[r2SCAN] WMoN2 (Imm2), neutral N interstitial, 32-atom cell, from the pure elements (remark: doubtful: it includes the strain energy of another functional's geometry): energy of formation = 3.21 eV
[PBE] Sr2ZnP2 (C2/c), S_P defect, on 1 of 12 sublattice sites: cell parameter a = 8.990 angstrom, cell length b = 12.55 angstrom, c-axis length = 6.269 angstrom, ⟨d⟩ from the doped site to its 2 NNs = 2.743 angstrom, change in cell volume per atom = -0.069 %
[HSE06+D3(BJ)-ATM] ZnCd3O4 (P-43m), neutral Zn vacancy, 32-atom cell: calculated largest spacing between adjacent energy levels near the Fermi level = 0.977 eV, calculated occupied-unoccupied gap = 0.000 eV, maximum spin magnetic moment on a single atom = 0.384 μ_B [observed: undoped ZnCd3O4 (alloy, Fm-3m): optical gap 2.8 eV]
[r²SCAN+rVV10] As2Se3 (R-3m), ultrathin sheet, number of layers: 3: valence band maximum below the vacuum level = 5.19 eV
[PBE+D3(BJ)] ZrSeTe (P3m1), neutral V_Se defect, 27-atom simulation cell, with respect to the elemental phases: energy of formation = 3.46 eV
[PBEsol] D019 Mg0.25Cd0.75: cell parameter a = 6.152 angstrom, c-axis length = 4.998 angstrom, density = 7.329 g/cm³, average distance from each atom to its closest neighbor = 3.065 angstrom, minimum distance between any two atoms = 3.065 angstrom [observed: a = 6.233, c = 5.045 Å (DO19)]
[r2SCAN] Al2Cu (P-3m1), (10-10) slab, 7.4 Å thick film (remark: doubtful: it includes the strain energy of another functional's geometry): surface energy σ = 1.11 J m⁻²
[r2SCAN] SiC (P-6m2), ultrathin sheet, number of layers: 3: EA = 2.99 eV [observed: SiC (4H, P63mc): electron affinity 3.2 eV]